Calculations on tetragonal Ti3Ni16Ru4P6 [I4mm] with r2SCAN meta-GGA yield a density of 8.10 g/cm³, an energy above competing phases of -2 meV/atom, a cohesive energy of 5.18 eV/atom and a states at Fermi level of 0.57 per eV per atom.

Calculations on triclinic CsK2As6P5 [P1] with r2SCAN meta-GGA yield a volume of 31.6 Å³/atom.

With HSE06 hybrid DFT, we obtain for trigonal BiPoBr [P-3m1] a calculated band gap of 1.15 eV.

With r2SCAN+rVV10, we obtain for orthorhombic lead sulfide [Pnma] a density of 7.61 g/cm³ and a cohesive energy of 3.75 eV/atom. Experiment gives PbS (NaCl type, Fm-3m) a cohesive energy of 135.9 kcal/mol, or 2.947 eV per atom. Experiment gives PbS (cubic, Fm-3m) a density of 7500 kg/m³ (299 K).

Calculations on LaReN3 [Pm-3m] with r2SCAN+rVV10 yield a magnetic moment of 0.00 μB/atom.

With PBE+D3, we obtain for Bi2Te3 [R-3m] a volume of 33.7 Å³/atom. Experimentally, it has a volume of 33.87 Å³/atom (diffraction).

Calculations on monoclinic nitryl hexafluorobromate [P2/m] with HSE06 hybrid DFT yield a calculated least direct gap of 3.85 eV.

With r2SCAN with the coupling to phonons, we obtain for cubic TiReTc2 [Fm-3m] a Sommerfeld coefficient γ in r2SCAN of 11.54 mJ/(mol K²).

Calculations on tetragonal KIr2Si2 [I4/mmm] with r2SCAN meta-GGA yield a formation energy of -0.56 eV/atom.

Calculations on tetragonal LiHg2InTe4 [I-42m] with GGA-PBEsol yield a magnetic moment of 0.00 μB/atom.

Calculations on PbCl2-type stannous chloride with r2SCAN+rVV10 yield a highest vibration at Γ, without the longitudinal shift of 254 cm⁻¹, a strongest Raman line between 120 and 400 cm⁻¹ of 202 cm⁻¹, a scattering efficiency of the strongest Raman line between 120 and 400 cm⁻¹ of 634.5 10⁻⁹ per cm and steradian, a scattering efficiency of all the Raman lines between 120 and 400 cm⁻¹, longitudinal ones aside of 1590.1 10⁻⁹ per cm and steradian and a share of the strongest Raman line between 120 and 400 cm⁻¹ in the spectrum's area of 27 %.

Calculations on hexagonal Sc3Hf3OsSb2 [P-62m] with r2SCAN, from the Fermi surface yield a mean plasma frequency of 2.46 eV.

Calculations on rhombohedral CdSnF6 [R-3] with r2SCAN meta-GGA yield a lattice thermal conductivity in its best direction at 300 K by the Boltzmann equation in r2SCAN of 2.98 W/(m K), a free path beyond which half of the heat is carried at 300 K by the Boltzmann equation in r2SCAN of 11.1 nm, a mean lattice thermal conductivity with one isotope of each element at 300 K by the Boltzmann equation in r2SCAN of 2.45 W/(m K) and a share of the heat-carrying phonons' scattering that is by four-phonon collisions at 300 K by the Boltzmann equation in r2SCAN of 25 %.

With r2SCAN meta-GGA, we obtain for rhombohedral RuRh3As12 [R-3] a volume of 19.2 Å³/atom.

Calculations on rhombohedral K3Cu3P2 [R-3m] with r2SCAN meta-GGA yield a hole mass in the heaviest direction of 3.89 mₑ, a density-of-states mass of the holes of 2.49 mₑ, a holes' distance to the next band at their edge of 0.00 eV and a holes' least distance to the next band, among the states near their edge of 0.00 eV.

With HSE06 hybrid DFT, we obtain for trigonal HfSn2S6 [P-3m1] a calculated band gap of 2.02 eV.

Calculations on lanarkite-type dilead molybdate with HSE06 hybrid DFT yield a calculated band gap of 3.78 eV. Experiment gives it a band gap of 4.25 eV (single crystal, optical absorption edge).

Calculations on hexagonal SrPd3Be2 [P6/mmm] with r2SCAN meta-GGA yield a formation energy of -0.60 eV/atom.

Calculations on 4Hb-TaS2 [P63/mmc] with r2SCAN, for the best-conducting or the mean polarisation yield an energy of the lowest plasmon for the best-conducting or the mean polarisation of 22.33 eV.

Calculations on hexagonal niobium monoselenide [P-6m2] with GGA-PBEsol yield a magnetic moment of 0.00 μB/atom.

With r2SCAN meta-GGA, we obtain for hexagonal LuHgIn [P63mc] a volume of 23.9 Å³/atom.

Calculations on hexagonal Tl2Ge4O9 [P63/m] with r2SCAN meta-GGA yield a density-of-states mass of the electrons of 0.82 mₑ, an electron mass in the lightest direction of 0.38 mₑ, an electron mass in the heaviest direction of 1.20 mₑ, an electrons' distance to the next band at their edge of 0.84 eV, a density-of-states mass of the holes of 3.51 mₑ and a hole mass in the lightest direction of 1.47 mₑ.

With HSE06 hybrid DFT, we obtain for PbSiO4 [I41/amd] a magnetic moment of 0.00 μB/atom.

Calculations on rhombohedral ScAlCO [R-3m] (gap: HSE06, wavelength: 589, thickness: 500) with r2SCAN meta-GGA yield a calculated Kane energy of the transition across the least direct gap of 0.07 eV.

With r2SCAN+rVV10, we obtain for monoclinic NbO2(ClO2) [P21/m] a density of 3.68 g/cm³, an energy above competing phases of 177 meV/atom and a cohesive energy of 4.83 eV/atom.

Calculations on hexagonal Sr4NiPtCu2 [P-6m2] with linear response in r2SCAN yield an electron-phonon coupling λ in r2SCAN of 0.19.

With r2SCAN, averaged at 300 K, we obtain for monoclinic CaGa2Ge2O8 [P21/c] a mean hole mass of 7.16 mₑ.

With r2SCAN+rVV10, we obtain for CsBeH3 [Pmmn] a formation energy of -0.21 eV/atom.

With a fit to the RPA's screening (on r2SCAN's bands), we obtain for GaPSeS3 [P21/c] an inverse range of the screening of 1.22 Å⁻¹.

Calculations on K2NaCu3P2 [R-3m] with r2SCAN meta-GGA yield a hole mass in the heaviest direction of 17.33 mₑ, a density-of-states mass of the holes of 4.45 mₑ, a holes' distance to the next band at their edge of 0.00 eV and a holes' least distance to the next band, among the states near their edge of 0.00 eV.

Calculations on monoclinic KTlO [C2/m] with HSE06, on the structure from r2SCAN+rVV10, of the electrons alone, at long wavelengths yield a refractive index in HSE06 of 2.134 and a birefringence in HSE06 of 0.253.

Calculations on CsCl-type TlBr [Pm-3m] with r2SCAN+rVV10 yield a formation energy of -0.95 eV/atom. Measurements on it find a formation enthalpy of -173.2 kJ/mol, or -0.8975 eV/atom (298.15 K).